Simulation summary

CaCuP [P6_3/mmc, hexagonal]; r2SCAN+rVV10; density: 4.11 g/cm³; energy above competing phases: -125 meV/atom; cohesive energy: 4.30 eV/atom; states at Fermi level: 0.04 per eV per atom
HfVN3 [P6_3/mmc, hexagonal]; DFT-r2SCAN; theoretical band gap: 0.00 eV
YOsSi3 [I4mm, tetragonal]; DFT-PBEsol; magnetic moment: 0.00 μB per atom
shandite Co3InSnS2; DFT-r2SCAN; lattice thermal conductivity in its best direction at 300 K by the Boltzmann equation in r2SCAN: 6.59 W/(m K)
GeCl3 [R-3c]; r2SCAN+rVV10; magnetic moment: 0.00 μB per atom
CuNi3O4 [C2/m, monoclinic]; r2SCAN+U+rVV10; bulk modulus: 203 GPa
B22P3Se4 [P-3m1]; DFT-r2SCAN; volume: 11.1 Å³ per atom
RbTiO(NO3)3 [P2_1/c, monoclinic]; DFT-HSE06; theoretical least direct gap: 4.39 eV; theoretical band gap with spin-orbit coupling: 4.39 eV
Ca2HgCdS4 [R-3m, rhombohedral]; DFT-HSE06; theoretical band gap: 2.68 eV
AuGa [Pnma]; DFT-PBEsol; formation energy: -0.25 eV per atom
BeAl2O4(311) surface [Fd-3m, cubic]; DFT-r2SCAN (remark: may be polar); surface energy: 2.00 J/m²
Be6Al4Si8C11N4 [P3m1, trigonal]; DD-r2SCANH; theoretical band gap: 2.63 eV
NbW2(110) surface [I4/mmm, tetragonal]; DFT-r2SCAN; work function: 4.63 eV
Hg2TaNbH2S4 [P3m1, trigonal]; r2SCAN+rVV10; shear modulus: 25 GPa; Young's modulus: 64 GPa
K3TaNb2(BO3)6 [P-1, triclinic]; an optimally tuned hybrid with spin-orbit coupling; theoretical band gap: 5.73 eV
CaPo [P6_3/mmc, hexagonal], temperature: 900, bands: hse06, carriers: electrons, doping: 19; strained cells' stresses (r2SCAN); longitudinal modulus, as AMSET was given it: 65 GPa
Ba5YO6 [C2/m, monoclinic]; DFT-r2SCAN; formation energy: -2.85 eV per atom
RuBe3 [Pnma, orthorhombic]; Meep, on r2SCAN with the gap of HSE06; contrast of the mask's dense lines: 94.4 %; mask's difference in best focus between two pitches: 6.3 nm
Na4WO5 [P-1, triclinic]; DFT-HSE06; theoretical band gap: 5.05 eV
Mg17Cd22Sb5N6 [P4/mmm, tetragonal]; DFT-r2SCAN; volume: 18.5 Å³ per atom
GdBiFe2O6 [Pmc2_1, orthorhombic]; DFT-HSE06; theoretical band gap: 3.42 eV; vs experimental value: GdBiFe2O6 (alloy, Pnma): band gap = 1.8 eV (UV-vis absorption)
Li2Cu4AlSi [P4/mmm, tetragonal]; DFT-r2SCAN; shear modulus: 56 GPa; Young's modulus: 143 GPa
Cs2CuCdInS4 [Cc]; DFT-r2SCAN; bulk modulus: 28 GPa
LiGaO2 [P41212], wavelength: 193, thickness: 1200, diameter: 40, bias: 3, gap: G0W0, bands: semilocal; G0W0 from r2SCAN, with r2SCAN's spin-orbit correction; theoretical band gap in the photodiode: 6.25 eV